At the HSE06 level, η-Ti3N2 (at 10 GPa) shows a calculated band gap Eg of 0.0 eV.
According to r2SCAN+D3(BJ)+SOC, HgBe2SSe2 (space group P3m1) has a volume per atom of 19 Å3/atom.
At the r²SCAN level, tetragonal WZnAl2 (space group I-4m2, tetragonal) shows a unit-cell edge length a of 3.703 Å, a c-axis lattice parameter of 8.457 Å, a ρ_calc of 8.684 g/cc and a mean nearest-neighbor separation of 2.618 Å.
At the SevenNet-0 (machine-learned potential) level, tetragonal CoAuP (space group P4/nmm, tetragonal) (remark: doubtful: the cell is unstable against strain in DFT) shows an elastic stiffness c11 of 148.9 GPa, an elastic stiffness c12 of 126.9 GPa, an elastic stiffness c13 of 145.4 GPa, an elastic stiffness c33 of 279.4 GPa and an elastic stiffness c44 of -3.77 GPa.
According to PBEsol, monoclinic ordered SnS0.4Se0.2Te0.4 (space group C2/m, monoclinic) has a softest optical mode frequency at q = 0 (negative if unstable) of -26.52 1/cm.
At the r²SCAN level, cubic Rb3InH6 (space group Fm-3m, cubic) shows a calculated minimum direct band gap of 2.766 eV.
At the r2SCAN+D4 level, zinc-blende GaN (space group F-43m) (+2.4% biaxial strain in the (110) plane) shows an energy difference ΔE with respect to the unstrained lattice of 17.07 meV per atom and an average in-plane stress (σxx + σyy)/2 (tensile > 0) of 9.829 GPa.
According to SevenNet-l3i5 (machine-learned potential), orthorhombic Rh2CuZn3 (space group Cmmm, orthorhombic) has a volume per atom of 14 Å3/atom.
At the HSE06 level, BaCu2S2 (space group I41/amd) shows a calculated band gap Eg of 2.7 eV. In the lab, BaCu2S2 (α, Pnma) shows a band gap of 2.3 eV.
At the PBEsol level, tetragonal SnSi2 (space group I4_1/amd, tetragonal) (+1.6% biaxial strain in the (110) plane) shows a volume per atom of 25 Å3/atom.
At the optB86b-vdW level, cubic PtN2 (space group Pa-3, cubic) (remark: doubtful: it includes the strain energy of another functional's geometry) shows a formation energy from the elements of 0.3 eV/atom.
According to PBEsol+SOC, tetragonal DySc4 (space group I4/mmm, tetragonal) has an electronic density of states near the Fermi level (within about 0.2 eV) of 2.407 states/eV per atom, a highest spin magnetic moment among all atomic sites of 4.570 Bohr magnetons and a magnitude of the largest atomic orbital magnetic moment of 2.979 Bohr magnetons.
At the SCAN level, Sc2TeS (space group P63/mmc) shows a formation energy from the elements of -1.7 eV/atom.
According to MACE-MPA-0 (machine-learned potential), monoclinic ordered BaZn0.5Cd0.5Sn (space group C2/m, monoclinic) (remark: doubtful: the cell and its end members may not have kept one structure) has an excess enthalpy over a mechanical mixture of P63/mmc BaZnSn and P63/mmc BaCdSn of 3.614 meV per atom.
At the HSE06+D3(BJ) level, Ca2CdI6 (space group C2/m) shows a formation energy from the elements of -1.8 eV/atom.
At the HSE06 level, orthorhombic Rb2AuCl (space group Cmcm, orthorhombic) (+1.2% uniaxial strain along [010]) shows a unit-cell edge length a of 4.771 Å, a cell parameter along the b axis of 26.63 Å, a c-axis lattice parameter of 4.818 Å, a ρ_calc of 4.375 g/cc, a mean nearest-neighbor separation of 3.221 Å and a shortest Au–X distance (X in the first shell) of 3.003 Å.
At the r²SCAN level, monoclinic InGa2BAs2P2 (space group Cm, monoclinic) shows a formation energy from the elements of -0.2 eV/atom.
According to PBEsol, tetragonal Ba5In (space group P4/mmm, tetragonal) has a bulk modulus K of 10 GPa.
According to r²SCAN, tetragonal K2Ba2BiSb (space group P-4m2, tetragonal) (-1.5% biaxial strain in the (100) plane) has a softest optical mode frequency at q = 0 (negative if unstable) of 29.49 1/cm, a one-third of the trace of the high-frequency dielectric tensor of 5.795 and a polarization-averaged long-wavelength refractive index of 2.407.
At the LDA (VWN) level, orthorhombic CoSi (space group Pnma, orthorhombic) (+2.4% biaxial strain in the (001) plane, other dimensions held) shows an electronic density of states near the Fermi level (within about 0.2 eV) of 0.675 states/eV per atom.
At the PBEsol level, orthorhombic ZrTiVN3 (space group Imm2, orthorhombic) (remark: without LO-TO splitting) shows a top zone-centre optical mode of 594 1/cm.
At the DD-r2SCANH level, chalcopyrite-type ZnSiP2 shows a calculated band gap Eg of 2.0 eV. In the lab, it shows a band gap of 2.07 eV (chalcopyrite, 298 K, pseudodirect, possibly indirect).
At the r2SCAN+rVV10 level, monoclinic ordered Ba2Sn0.5Si0.5Te4 (space group Pm, monoclinic) shows a calculated band gap Eg of 1.0 eV.
At the r2SCAN+rVV10 level, tetragonal Nb3Pd2 (space group I4/mmm, tetragonal) shows a volume per atom of 16 Å3/atom.
According to PBEsol, orthorhombic AgCuO2 (space group Pmmm, orthorhombic) has a volume per atom of 13 Å3/atom. In the lab, AgCuO2 (R-3m) shows a volume of 12.39 Å³/atom (diffraction).
At the r²SCAN level, CsNaMg2Sb2 (space group P-3m1) shows an average electron effective mass of 0.32 m₀.
According to optB88-vdW, ZnNiO2 (space group Pmmm) has a net spin moment of 0.0 μ_B/atom.
According to PBEsol, tetragonal ordered In0.5Ga0.5As0.5P0.5 (space group P-4m2, tetragonal) (-1.5% uniaxial strain along [001]) has a volume per atom of 24 Å3/atom.
According to PBEsol, monoclinic Au2CdSiSe2STe (space group Cm, monoclinic) has a formation energy from the elements of -0.2 eV/atom.
At the RPA@r2SCAN level, orthorhombic W4SiC3 (space group Fmm2, orthorhombic) shows a formation energy from the elements of 0.2 eV/atom.
At the r²SCAN level, Hf4Ni (space group I4/m) (at 6 GPa) shows a softest optical mode frequency at q = 0 (negative if unstable) of 41.35 1/cm.
At the OFR2 level, monoclinic ordered AgInSe1.5S0.5 (space group Pm, monoclinic) shows an electronic density of states near the Fermi level (within about 0.2 eV) of 0.051 states/eV per atom.